Computed values

We ran r²SCAN+D3 on reedmergnerite (NaSi3BO8) and found that its incompressibility is 79 GPa. As measured, it has a bulk modulus of 69 GPa (reedmergnerite, single crystal, high-pressure X-ray diffraction).
When orthorhombic Sb2S3 is calculated with hybrid DFT (HSE06), the high-frequency dielectric constant is 8.98. Measurements on Sb2S3 (Pnma) find an electronic permittivity of 9.5 (along c, 320 K, infrared reflectance).
When Cs2AgBiCl6 double perovskite [Fm-3m] is calculated with DFT (PBEsol), the V/N is 30.4 Å³ per atom. In experiments on it, the volume is 31.43 Å³/atom (293 K, diffraction).
When lacunar spinel AlV4S8 [F-43m] is calculated with B3LYP, the magnetic moment per atom is 0.54 Bohr magnetons per atom.
When pyrope (Mg3Al2Si3O12) is calculated with B3LYP, the lattice parameter a is 11.518 angstrom. In experiments on it, a = 11.454 Å (pyrope (garnet), 296 K, X-ray diffraction).
When CaPtO3 [Cmcm] is calculated with r²SCAN+D3, the lattice parameter a is 3.132 angstrom, the unit cell dimension b is 9.842 angstrom and the c-axis lattice parameter is 7.327 angstrom. Experimentally, it has a = 3.126, b = 9.92, c = 7.351 Å (on the paper's own axes).
When sphene (CaTiSiO5) [C2/c] is calculated with DFT (PBE), the lattice parameter a is 6.663 angstrom, the unit cell dimension b is 8.758 angstrom, the c-axis lattice parameter is 7.121 angstrom and the unit-cell angle β is 114.09 deg.
We ran hybrid DFT (HSE06) on foordite SnNb2O6 and found that its lattice parameter a is 17.147 angstrom, its unit cell dimension b is 4.873 angstrom and its unit-cell angle β is 91.72 deg. Measurements on SnNb2O6 (C2/c) find a = 17.12 Å (film, 20 nm, X-ray diffraction, on the paper's own axes).
When BaMnO3 [P63mc] (lattice parameters and atomic positions from r2SCAN+U) is calculated with r²SCAN+U with independent particles and r²SCAN+U's gap, at long wavelengths, the index of refraction is 2.30 and the birefringence is 0.286.
When CsErZnSe3 [Cmcm] is calculated with revPBE+D3, the V/N is 28.9 Å³ per atom. When it is measured, the volume is 29.45 Å³/atom (153 K, diffraction).
When Nd2Te3 [Pnma] is calculated with vdW-DF3-opt2, the formation energy from the elements is -1.49 eV per atom. In the lab, Nd2Te3 (phase not stated) shows a formation enthalpy of -190 kcal/mol (298 K).
When MoOCl2 [C2/m] is calculated with hybrid DFT (HSE06), the formation energy from the elements is -1.35 eV per atom. Experiment gives it a formation enthalpy of -126 kcal/mol (298 K).
We ran r²SCAN+rVV10 on rock-salt VN [Fm-3m] and found that its formation energy from the elements is -1.29 eV per atom. When it is measured, the formation enthalpy is -217.2 kJ/mol (298 K).
We ran RPBE on kagome Fe3Sn2 and found that its magnetic moment per atom is 1.27 Bohr magnetons per atom. When it is measured, the net moment is 1.18 μB/atom (roughly, at 5 K).
We ran DFT (r2SCAN) on cubic ScF3 and found that its V/N is 16.4 Å³ per atom. Experiment gives ScF3 (Pm-3m) a volume of 16.15 Å³/atom (300 K, diffraction).
We ran AM05 on Pd2ZrGa [Fm-3m] and found that its V/N is 16.1 Å³ per atom.
When MgNb2O6 [Pbcn] is calculated with PBE+D3, the εs is 22.8. Experiment gives MgNb2O6 (Pbcn) a static permittivity of 21 (ceramic, 298 K).
We ran r²SCAN0 on B4 ZnO (remark: of the electrons alone, at long wavelengths) and found that its index of refraction is 1.88 and its birefringence is 0.0149. In experiments on ZnO (P63mc), the refractive index is 2.01 (average index) and the size of the birefringence is 0.016 (zincite, at 589 nm, natural crystal, 99.63% ZnO).
We ran SCAN on CdI2-type MnI2 and found that its lattice parameter a is 4.142 angstrom and its c-axis lattice parameter is 7.050 angstrom. In experiments on MnI2 (P-3m1), a = 4.16 Å.
We ran G0W0@PBE on K2ReH9 [P-62m] (single point on the r2SCAN geometry) and found that its calculated band gap is 7.67 eV.
We ran r²SCAN+D3 on Zn2Te3O8 [C2/c] and found that its εs is 16.8. Measurements on it find a static permittivity of 16.2 (ceramic, at 4.9 GHz).
When portlandite Ca(OH)2 is calculated with revPBE+D3 (remark: the highest polar mode's), the zone-center TO phonon frequency is 3719 cm^-1.
We ran optB86b-vdW on rock-salt TiN and found that its lattice parameter a is 4.226 angstrom. Experiment gives it a = 4.246 Å (cubic, 298 K).
When layered perovskite Sr2RuO4 [I4/mmm] is calculated with r²SCAN+D4, the μ_spin(Ru) is 1.09 μB.
We ran r²SCAN's gap plus its shift to 300 K, by r²SCAN's harmonic phonons, and in part a learned potential's expansion of a structure that it relaxed and DFT didn't on ThO2 [Fm-3m] (single point on the r2SCAN geometry) and found that its calculated band gap is 4.28 eV. Measurements on it find a band gap of 5.4 eV (fluorite (cubic), single crystal, spectroscopic ellipsometry).
We ran DFT (r2SCAN) on B6P [R-3m] and found that its cohesive energy per atom is 6.09 eV per atom.
We ran optB86b-vdW on Y3Sc2Al3O12 [Ia-3d] and found that its formation energy from the elements is -3.62 eV per atom.
When wurtzite ZnS is calculated with DFT-LDA, the εs is 8.6. Experimentally, ZnS (ZnS type) has a static permittivity of 8.3.
When rock-salt SnTe [Fm-3m] is calculated with RPBE, the V/N is 34.1 Å³ per atom. As measured, it has a volume of 31.11 Å³/atom (diffraction).
We ran B3LYP on thiospinel MnCr2S4 and found that its lattice parameter a is 10.268 angstrom. Measurements on it find a = 10.07 Å (spinel).
When vacancy-ordered double perovskite Cs2TeI6 is calculated with hybrid DFT (HSE06), the lattice parameter a is 11.987 angstrom. Experiment gives it a = 11.709 Å (300 K, time-of-flight neutron powder diffraction).
When monoclinic Cu2GeS3 [Cc] is calculated with revTPSS, the V/N is 18.4 Å³ per atom.